Calculated properties

| Compound | Symmetry | Case | Theory | Remark | Result | measured |
|---|---|---|---|---|---|---|
| LaRh3B2 | P6/mmm | - | LAK | - | computed VBM–CBM gap 0.00 eV | band gap = 0 eV (a metal, no gap) |
| cobalt aluminide(101̄0) surface | P6₃/mmc, hexagonal | film thickness 9.3 Å | PBE | doubtful: the cells may differ in a second way, such as a distortion that only some of them made, so their differences needn't come from the stated change | N(E) within ~0.4 eV of EF 0.907 states/eV per atom; spin polarisation in the vicinity of the Fermi level -22.87 %; maximum spin magnetic moment on a single atom 0.601 μ_B | - |
| AlIn₂Ga₃Sb₆ | C222, orthorhombic | - | SevenNet-0 (machine-learned potential) | - | formation enthalpy 0.04 eV/atom | - |
| body-centered cubic vanadium(110) surface | - | film thickness 16.7 Å | vdW-DF-C09 | - | WF 4.45 eV | V (Im-3m): work function = 4.12 eV (thermionic) |
| GeCu₂O₄ | I4̄2m, tetragonal | - | MACE-MPA-0 (machine-learned potential) | - | compression modulus 86 GPa | - |
| Co4GeSi3 | R3 | neutral Ge-on-Si antisite, 32-atom cell, from the pure elements | MACE-MPA-0 (machine-learned potential) | - | E_f 0.88 eV | - |
| ZnSnTe₂ | P4/mmm, tetragonal | - | vdW-DF | - | compression modulus 37 GPa | - |
| 3R-MoSe2 | R3m | sheet, 3 layers | PBE+D3(BJ) | - | directionally averaged hole effective mass (harmonic mean) 0.950 mₑ | - |
| InGaSe2 | R3m | neutral H interstitial, 28-atom cell, from the pure elements | PBE+D3(BJ) | - | E_f 1.42 eV | - |
| HfCoNiSi₂(010) surface | C2/m, monoclinic | film thickness 3.7 Å | WC | doubtful | N(E) within ~0.2 eV of EF 0.757 states/eV per atom | - |
| IrGe | - | (001)-oriented film, thickness ≈ 9 Å | PBEsol | - | N(E) within ~0.2 eV of EF 0.435 states/eV per atom | - |
| NaTlO₂ | R3̄m, rhombohedral | - | r2SCAN | - | computed largest energy gap near the Fermi level 1.036 eV; computed electronic gap between occupied and empty levels 1.036 eV | - |